crystal & space group & case & theory & remark & result & measured \\
\hline
Na₂Li₄CdCl₈ & I4/mmm & Cd_Na⁰ defect, 30-atom cell, from the pure elements & DFT-PBE & - & formation enthalpy 3.6 eV & - \\
zirconium disulfide & Pca2₁ & (100) surface, 9.6 Å film & MACE-MPA-0+D3(BJ) (machine-learned potential) & - & surface energy 1.3 J/m2 & - \\
CsTlP2S6 & Imm2 & (100) surface, 14.2 Å film & DFT-PBE & - & theoretical electronic band gap 1.6 eV & - \\
InGaAlN3 & P3m1 & (11-20) surface, 9.9 Å film & PBE+D3 & - & electron affinity (EA) 4.4 eV & - \\
ordered Hf₀.₂₅Ti₀.₇₅Si₂ & Amm2 & In_Si defect (next to 2 Hf, 6 Si and 4 Ti), 4.17% In & DFT (LDA) & - & electronic density of states near the Fermi level (within about 0.4 eV) 0.294 states/eV per atom & - \\
ZrSnS3Se & P3m1 & N substituting for Se, 1 in 4 & r2SCAN+D3(BJ) & - & total magnetic moment per cell 1.003 μB & - \\
calcite-type GaBO3 & R-3c & neutral B vacancy, 40-atom cell, from the pure elements & DFT (LDA) & doubtful: it includes the strain energy of another functional's geometry & formation enthalpy 10.8 eV & - \\
alpha-zirconium monosilicide & Pnma & (001) surface, 7.9 Å film & DFT-PBEsol & - & E_vac − E_F 4.0 eV & - \\
Ge₂SiN₄ & Cc & Ge_Si⁰ defect, 28-atom cell & HSE06@PBE & - & theoretical largest eigenvalue gap in the neighborhood of the Fermi level 4.064 eV; theoretical energy gap between occupied and unoccupied states 4.064 eV & - \\
costibite CoSbS & Pmn21 & (100) surface, 8.9 Å film & DFT (r2SCAN) & doubtful: it includes the strain energy of another functional's geometry & surface energy 1.3 J/m2 & - \\
CsCl & - & (110) film, about 14 Å thick, with F for the outermost Cl & DFT-PBE & - & theoretical electronic band gap 3.5 eV & - \\
orthorhombic cesium lead bromide & Pnma & (010) surface, 9.1 Å film & PBEsol+D3(BJ) & - & electron affinity (EA) 2.8 eV & - \\
TiSiN2O & Cm & - & PBE0 & - & theoretical electronic band gap 4.1 eV & - \\
baddeleyite-type titanium dioxide & P2₁/c & (010) surface, 9.7 Å film & DFT-PBEsol & - & ionization potential (IP) 4.2 eV & TiO2 (phase not stated): ionisation energy = 7.3 eV \\
rhombohedral bismuth triiodide & - & - & r2SCAN+D3(BJ) & - & theoretical electronic band gap 2.7 eV & band gap = 1.69 eV (optical absorption) \\
ordered MnS₀.₅Se₀.₅ & R3̄m & Br_Se defect, 1 in 7 & DFT-PBEsol & - & substitution energy E_sub 0.2 eV & - \\
PtNiGeSi & Pm & Co substituting for Pt (next to 2 Ge, 2 Ni, 2 Pt and 4 Si), 1 in 8 & DFT-PBE & - & electronic density of states near the Fermi level (within about 0.4 eV) 0.339 states/eV per atom & - \\
chromium(III) fluoride & R3̄c & Crᵢ⁰ defect, 32-atom cell & DFT-PBEsol & - & total magnetic moment per cell 30 μB & - \\
HfZr₂TiS₆O₂ & C2 & - & DFT-PBE & - & theoretical electronic band gap 0.7 eV & - \\
pyrite-type platinum dibismuthide & - & - & RPBE & doubtful & electronic density of states near the Fermi level (within about 0.4 eV) 0.345 states/eV per atom & - \\
ordered Ge₀.₅Si₀.₅O₂ & I4̄ & under +2.25% of biaxial strain in the (001) plane & DFT-PBE & - & lattice parameter a 5.161 Å; length of lattice vector c 7.396 Å & - \\
TaWS4 & Cm & neutral Ta interstitial, 36-atom cell, from the pure elements & optB88-vdW & doubtful: it includes the strain energy of another functional's geometry & formation enthalpy -1.2 eV & - \\
MoReS4 & C2/m & - & DFT (LDA) & - & atomic volume 17 A^3/atom & - \\
Sn₃Ge₂Si & P3m1 & Vac_Si⁰ defect, 24-atom cell & DFT-PBE & doubtful & electronic density of states near the Fermi level (within about 0.4 eV) 0.316 states/eV per atom & - \\